{"formula": "rhombohedral SrTiNi2Sb2", "sg": "R3m", "xc": "PBE", "volume per atom [Å³ per atom]": 21.7}
{"formula": "BiSbSeTe2", "case": "neutral Sb vacancy (V_Sb) (next to 1 Se and 5 Te) in a sheet, 20-atom cell", "xc": "PBE", "workfunction [eV]": 5.23}
{"formula": "orthorhombic TiVGe2Si2", "sg": "F222", "case": "(110)-oriented surface, 8.4 Å film", "xc": "PBEsol", "remark": "doubtful: it includes the strain energy of another functional's geometry", "specific surface energy [J m⁻²]": 2.20}
{"formula": "W5Mo2", "sg": "Fmmm", "case": "(100) surface, 4.7 Å film", "xc": "r2SCAN", "workfunction [eV]": 4.16}
{"formula": "monoclinic ordered Sn0.25Ge0.75Te", "sg": "Cm", "case": "(010)-oriented surface, 10.6 Å film", "xc": "PBEsol", "specific surface energy [J m⁻²]": 0.39}
{"formula": "bcc W", "case": "(111)-oriented surface, 3.6 Å film", "xc": "EAM (force field)", "specific surface energy [J m⁻²]": 3.25, "lab value": "W (Im-3m): mean surface energy = 2.9 J/m²"}
{"formula": "vulcanite CuTe", "sg": "Pmmn", "xc": "rVV10", "mean density of states in a window of roughly ±0.4 eV centred on EF [states/eV per atom]": 0.442}
{"formula": "rock-salt PbS", "case": "neutral Li interstitial (Li_i), 32-atom cell", "xc": "PBE", "computed maximum bandgap in the neighbourhood of the Fermi energy [eV]": 0.364, "computed energy of the lowest unoccupied state relative to the highest occupied state [eV]": 0.000, "lab value": "undoped PbS (Fm-3m): band gap = 0.4 eV (298 K)"}
{"formula": "tetragonal Ba5Si3", "sg": "P4/ncc", "case": "La at the Ba position (La_Ba) (13-fold site), 1 in 20", "xc": "revPBE", "remark": "doubtful: it includes the strain energy of another functional's geometry", "substitution energy [eV]": -0.08}
{"formula": "monoclinic ordered W0.75Mo0.25S2", "sg": "Cm", "case": "sheet, 1 layer", "xc": "HSE06", "computed E_gap [eV]": 2.46, "lab value": "W0.75Mo0.25S2 (alloy, P63/mmc): band gap = 2.27 eV (1 layer, 300 K, scanning tunnelling spectroscopy)"}
{"formula": "monoclinic ordered WS0.25Se1.75", "sg": "Pm", "case": "neutral Se vacancy (V_Se) (site 5 of 7), 24-atom cell, from the pure elements", "xc": "r2SCAN+rVV10", "E_form [eV]": 3.40}
{"formula": "monoclinic ordered PtGe0.25Si0.75", "sg": "Pm", "case": "neutral H interstitial (H_i), 32-atom cell", "xc": "r2SCAN", "mean density of states in a window of roughly ±0.4 eV centred on EF [states/eV per atom]": 0.247}
{"formula": "rhombohedral GaS", "sg": "R-3m", "case": "Ge at the Ga position (Ge_Ga), under +2.4% of biaxial strain in the (0001) plane, 1 in 14", "xc": "r2SCAN+D3(BJ)", "remark": "doubtful: it includes the strain energy of another functional's geometry", "substitution energy [eV]": 2.20}
{"formula": "rhombohedral InSc3O6", "sg": "R3", "case": "Hg at the In position (Hg_In), 1 in 4", "xc": "r2SCAN", "computed maximum bandgap in the neighbourhood of the Fermi energy [eV]": 3.561, "computed energy of the lowest unoccupied state relative to the highest occupied state [eV]": 0.000}
{"formula": "orthorhombic ordered Zr0.5Ti0.5O2", "sg": "Pmn21", "case": "(100)-oriented surface, 3.9 Å film", "xc": "PBE+U", "conduction band minimum below the vacuum level [eV]": 3.01}
{"formula": "tetragonal WPt3", "sg": "I4/mmm", "case": "(100)-oriented surface, 7.8 Å film", "xc": "PBEsol", "workfunction [eV]": 5.53}